DFT results

compound, space group, case, experiment, theory, remark, result
LuFe3CoAs12, "R-3, rhombohedral", -, -, r2SCAN, -, formation energy per atom -0.29 eV atom⁻¹
kesterite Cu2ZnSiTe4, -, "temperature: 900, bands: hse06, carriers: holes, doping: 19", -, r2SCAN's bands fitted to HSE06's (with spin-orbit coupling), -, "energy gap E_g of the band structure used, at the HSE06+SOC level 1.08 eV"
YAgGeTe3, "R3m, rhombohedral", -, -, "MPB, on r2SCAN with the gap of HSE06", -, minimum pitch between two waveguides at 1550 nm 1034 nm
CaCN2, R-3m, -, formation enthalpy -84 kcal/mol (298 K), r2SCAN+rVV10, -, formation energy per atom -1.06 eV atom⁻¹
PbBi4Ta2O11Te, "P2/c, monoclinic", -, -, r2SCAN, -, net magnetic moment μ 0.00 μB per atom
HfO, "P-62m, hexagonal", -, -, r2SCAN, -, calculated density 12.98 g/cm³; energy relative to the most stable decomposition products 80 meV/atom; cohesive energy (E_coh) 7.39 eV atom⁻¹; electronic density of states at the Fermi level N(E_F) 0.01 per eV per atom
(OF3)(PF6), "P6_3, hexagonal", -, -, r2SCAN+rVV10, -, volume per atom 11.8 Å³ per atom
Ti3TcZn, "I4mm, tetragonal", spin-orbit: if heavy, -, linear response in r2SCAN, -, electron-phonon coupling constant 0.53
La8BiP6S, "Fm-3m, cubic", -, -, r2SCAN, -, net magnetic moment μ 0.00 μB per atom
C40 TaSi2, -, -, volume 14.47 Å³/atom (diffraction), "r2SCAN, at 300 K with vibrations", -, r2SCAN volume at 300 K including vibrational effects 14.53 Å³ per atom
CsDySb2Te5, Pnma, -, -, HSE06, 4f levels left out, theoretical E_gap 0.88 eV
TaTcSi, "Ima2, orthorhombic", -, -, r2SCAN, -, calculated density 11.51 g/cm³; energy relative to the most stable decomposition products -70 meV/atom; cohesive energy (E_coh) 6.96 eV atom⁻¹; electronic density of states at the Fermi level N(E_F) 0.31 per eV per atom
γ-LiBO2, -, -, -, r2SCAN, -, ε_elec from r2SCAN 2.81
ScHO, "R-3m, rhombohedral", -, -, HSE06, -, net magnetic moment μ 0.00 μB per atom
GaSnSbO6, "P4_2nm, tetragonal", -, -, r2SCAN, -, formation energy per atom -1.83 eV atom⁻¹
Tl4Te2SeS, "Pmc2_1, orthorhombic", -, -, HSE06, -, theoretical minimum direct band gap 1.04 eV
InSn5Sb6, P3m1, -, -, r2SCAN+rVV10, -, formation energy per atom -0.02 eV atom⁻¹
LaSm2Th4N7, "P1, triclinic", -, -, "r2SCAN, from the optical spectrum", -, plasma frequency of the Drude term 4.98 eV
Zr4O5N2, "P1, triclinic", -, -, r2SCAN, -, formation energy per atom -3.08 eV atom⁻¹
Sn2TeSe, "R3m, rhombohedral", -, -, r2SCAN+rVV10, -, formation energy per atom -0.35 eV atom⁻¹
SnSb2, P4/nmm, -, -, "r2SCAN+rVV10, from the optical spectrum", -, plasma frequency of the Drude term 7.90 eV
Li2CaO2, P-3m1, -, -, an optimally tuned hybrid (PBE-based), -, theoretical difference between the minimum direct gap and the fundamental gap with the optimally tuned hybrid functional 0.21 eV; tuned short-range exact-exchange admixture 31.4 %; Wannier function spread (tuning orbital) 1.04 Å²
Tl2V3O7, "P31c, trigonal", -, -, r2SCAN+U, the magnetic order is undecided, site magnetic moment (max.) 0.74 μB; saturation magnetic polarisation J_s 0.18 T
Ni3ZnSi2, P6/mmm, -, -, r2SCAN, -, formation energy per atom -0.41 eV atom⁻¹